DFT results

We ran PBE+D3(BJ) on ZrSnAs2I2 [No. 10] and found that its volume per atom is 29.6 A^3/atom.
When RuO2 [P42/mnm] (-1% uniaxial strain along [001]) is calculated with PBEsol, the volume per atom is 10.3 A^3/atom. Experimentally, unstrained RuO2 (P42/mnm) has a volume of 10.45 Å³/atom (diffraction).
When Cr4N3 [No. 139] is calculated with PBEsol (remark: doubtful), the volume per atom is 8.9 A^3/atom.
When Sn3As2 [No. 224] is calculated with PBEsol, the volume per atom is 29.8 A^3/atom.